Pb2RuSnO6 in P4/mmm, No. 123, under 15 GPa by PBE → cell volume per atom 12.3 A^3/atom
NaSn2As2 in R-3m, No. 166, -1.2% [1-100] uniaxial strain by PBEsol → cell volume per atom 25.3 A^3/atom [experiment: unstrained NaSn2As2 (R-3m): volume = 25.55 Å³/atom (diffraction)]
InGa3As2Sb2 in Pm by PBE → cell volume per atom 28.5 A^3/atom
titanium orthosilicate (TiSiO4) in I4_1md, No. 109 by rigid-ion Morse (force field) → cell volume per atom 9.4 A^3/atom
δ-hafnium nitride by PBEsol (remark: doubtful) → cell volume per atom 11.4 A^3/atom [experiment: volume = 11.53 Å³/atom (diffraction)]
SnPbO2 in Cm by LDA (remark: doubtful) → cell volume per atom 17.2 A^3/atom
YGaAlN3 in P3m1, No. 156 by PBE → cell volume per atom 11.0 A^3/atom
NiCd4 in I4/mmm, No. 139 by PBE → cell volume per atom 22.8 A^3/atom